Formula & Space group & Theory & Remark & ΔHf [eV/atom] & experiment \\
\hline
Zn2Si & Fm-3m & RPA@r2SCAN & - & 0.15 & - \\
half-Heusler CoNbSb & - & DFT (LDA) & - & -0.27 & - \\
Cd₅S₂SeTe₂ & C2/m & SOGGA & doubtful: it includes the strain energy of another functional's geometry & -0.36 & - \\
Sr₃In & P4/mmm & DFT-HSE06 & doubtful: it includes the strain energy of another functional's geometry & -0.23 & - \\
CdHg₃S₂Te₂ & R3m & vdW-DF2 & - & -0.09 & - \\
HfCu₃Se₃S & R3m & DFT-HSE06 & doubtful: this method may have relaxed the cell to another structure than the given one & -0.65 & - \\
Ir₂NiCoAl₄ & Cmmm & r2SCAN+rVV10 & - & -0.80 & - \\
IrGe & Pnma & DFT-PBEsol & - & -0.33 & formation enthalpy = -66.21 kJ/mol (direct synthesis calorimetry) \\
Y4VP2Se & P2/m & r2SCAN+D3(BJ) & doubtful: it includes the strain energy of another functional's geometry & -1.21 & - \\
AgAuTe₂ & P3m1 & DFT-PBEsol & - & 0.10 & - \\
Ca₂Al₂Se₅ & P-3m1 & vdW-DF3-opt1 & - & -1.36 & - \\
V₂Mn₃Si & R-3m & DFT-r2SCAN & doubtful & -0.19 & - \\
YMoN₃ & Ama2 & SCAN & doubtful: it includes the strain energy of another functional's geometry & -1.12 & - \\
GaInNAs & Pmn2₁ & OFR2 & - & -0.26 & - \\
PdGa5 & P-62m & BEEF-vdW & - & -0.14 & - \\
Cu₂Si & Cmcm & DFT-r2SCAN & - & 0.02 & - \\
MgCuPtAl & F-43m & DFT-r2SCAN & - & -0.64 & - \\
LiRhPdZn & F-43m & PET-OMAD-S (machine-learned potential) & - & -0.36 & - \\
Hf₄NiSi & I422 & DFT-HSE06 & doubtful: it includes the strain energy of another functional's geometry & -0.49 & - \\
Hf₂PtPd & Cmmm & MACE-MPA-0 (machine-learned potential) & - & -0.83 & - \\
ScZrIr₂ & P4/mmm & DFT-r2SCAN & - & -1.01 & - \\
RbIrS₂ & R-3m & DFT-r2SCAN & - & -0.51 & - \\
CaPb₄Se₂S₃ & C2/m & DFT-r2SCAN & - & -1.02 & - \\
SrInAlTe4 & P4/nbm & DFT (LDA) & doubtful: it includes the strain energy of another functional's geometry & -0.75 & - \\
Ag2ZnVTe4 & I-4 & DFT-PBEsol & - & -0.08 & - \\
Rb₂BaPtO₄ & I-4m2 & OFR2 & - & -1.47 & - \\
GeSiS4 & I-4 & DFT-r2SCAN & - & -0.59 & - \\
Hf₄Nb₄InSn & Cmmm & r2SCAN+rVV10 & - & -0.19 & - \\
Ti₄PdAu & Cmmm & OFR2 & - & -0.40 & - \\
YNaO₂ & C2/m & MACE-MPA-0 (machine-learned potential) & - & -2.92 & - \\
SiZrCN & R3m & OFR2 & - & -0.52 & - \\
BaCuO4 & P-1 & DFT-r2SCAN & - & -1.27 & - \\